When MnSi2B2O8 (space group P321) is calculated with r²SCAN+U, the computed direct band gap is 5.81 eV.

When KLaPt2S6 (space group C2/m) is calculated with hybrid DFT (HSE06), the computed direct band gap is 2.21 eV.

We ran DFT-PBE on Cs2ZrF6 (space group Fm-3m) and found that its net magnetic moment μ is 0.00 μB/atom.

We ran r²SCAN+rVV10 on RbCoMn3O8 (space group R3m) and found that its computed direct band gap is 1.66 eV.

When Rb2O (space group P2_1/c) is calculated with DD-r²SCANH with spin-orbit coupling, the computed bandgap is 3.81 eV.

We ran hybrid DFT (HSE06) on BaAg2SnS4 (space group I222) and found that its volume per atom is 25.7 Å3/atom. In experiments on BaAg2SnS4 (I222), the volume is 24.78 Å³/atom (diffraction).

When wurtzite GaAs (space group P63mc) is calculated with r²SCAN+rVV10, the formation energy from the elements is -0.43 eV atom⁻¹. Experimentally, GaAs (F-43m) has a formation enthalpy of -71 kJ/mol (298 K).

When zavaritskite (BiOF) is calculated with the Bethe-Salpeter equation (on r²SCAN's bands), the lowest singlet exciton binding energy from the Bethe–Salpeter equation is 0.292 eV, the energy of the first bright exciton relative to the lowest singlet exciton is 246 meV and the ΔE_ST is 53.9 meV.